Simulation summary

formula & symmetry & system & functional & remark & result & experimental value \\
\hline
ordered Sr0.75Ca0.25HgO2 & Pm & - & vdW-DF2 & - & hole conductivity effective mass (directional harmonic mean) 0.682 m0 & - \\
BaAl2Ga2O7 & P63/m & - & HSE06 hybrid DFT & - & atomic volume 12.2 Å³ per atom & - \\
VPtS4 & P2/m & - & r²SCAN+rVV10 & - & unit-cell edge length a 5.362 Å; cell parameter along the b axis 3.430 Å; c 5.995 Å; calculated density 5.637 g/cc; average nearest-neighbor distance 2.384 Å; β (conventional cell) 90.21 ° & - \\
ordered WSe1.2Te0.8 & P-3m1 & - & HISS & - & D(E) averaged from about 0.4 eV below to about 0.4 eV above E_F 0.283 states/eV per atom & - \\
ordered HfSSe0.5Te0.5 & P21/m & - & PET-OMat-S (machine-learned potential) & doubtful: it relaxed to a cell whose proportions differ from the given one's by over 8% & formation enthalpy -1.34 eV/atom & - \\
CoAu2CuSn4 & P3m1 & - & DFT (PBEsol) & - & D(E) averaged from about 0.2 eV below to about 0.2 eV above E_F 0.435 states/eV per atom & - \\
ScInTe3 & Cmc21 & -1.5% axial strain in the [100] direction & M08-HX & - & calculated energy gap 3.54 eV & - \\
wolframite nickel tungstate & - & pressurized to 8 GPa & HLE17 & - & highest spin moment of any atom 1.596 μB & NiWO4 (P2/c): ordered moment 2.25 μB (for Ni, by neutron diffraction, on a single crystal) \\
ordered Ba0.5Ca0.5Cu2O3 & Pmm2 & - & DFT (PBEsol) & - & calculated energy gap 0.00 eV & - \\
Hf6RhSn2 & P-62m & - & SevenNet-0 (machine-learned potential) & - & atomic volume 21.3 Å³ per atom & - \\
GePtO4 & I41md & - & MACE-MPA-0 (machine-learned potential) & without LO-TO splitting & top zone-centre optical mode 671 1/cm & - \\
Fe3Ni & Immm & - & DFT (PBEsol) & - & atomic volume 11.1 Å³ per atom & - \\
KCa2BiO5 & Immm & - & HSE06 hybrid DFT & - & conduction-band effective mass 0.55 m0 & - \\
Pd3Ni5 & P4/mmm & - & DFT-LDA & - & net magnetic moment μ 0.53 μB/atom & - \\
BeZn4S3Se2 & I-4m2 & - & DFT (PBEsol) & - & K_0 73 GPa & - \\
VSn2PtS8 & P-3m1 & - & SCAN & - & net magnetic moment μ 0.08 μB/atom & - \\
Na4AuH3 & Fmmm & - & DFT (PBEsol) & - & conduction-band effective mass 0.35 m0 & - \\
CrRh4CoAl2 & P4/mmm & - & SevenNet-l3i5 (machine-learned potential) & - & atomic volume 13.4 Å³ per atom & - \\
PtCd15 & P-6m2 & - & PET-OMAD-S (machine-learned potential) & - & K_0 69 GPa & - \\
Li2MgCdAs2 & P-4m2 & - & sX-LDA & - & calculated minimum direct band gap 1.279 eV; hole conductivity effective mass (directional harmonic mean) 0.216 m0 & - \\
Pd3Pb4 & C2/m & - & r2SCAN meta-GGA & - & average distance from the Pb site to the atoms in its nearest-neighbour shell 2.918 Å & - \\
CdZnSeTe & R3m & - & PBEsol+D3(BJ) & - & formation enthalpy -0.35 eV/atom & - \\
AuAlSTe & I212121 & - & DFT (PBEsol) & doubtful: the gap is so narrow that the bands may be inverted & conduction-band effective mass 0.07 m0 & - \\
TiWNi2Si2 & P21/m & pressurized to 10 GPa & DFT (PBEsol) & - & atomic volume 12.1 Å³ per atom & - \\